Computed values

SCAN predicts that In5GaAs6 in P-4m2 (at 1.5 GPa) has a mean atomic volume of 27 Å³/atom.

PBE+U predicts that KVAl10O17 in Cm has a mean atomic volume of 11 Å³/atom.

GGA-PBEsol gives hexagonal close-packed nickel a mean atomic volume of 10 Å³/atom. Experimentally, Ni (Fm-3m) has a volume of 10.94 Å³/atom (diffraction).

PBE+U predicts that YV2F11 in I4/mcm has a mean atomic volume of 14 Å³/atom.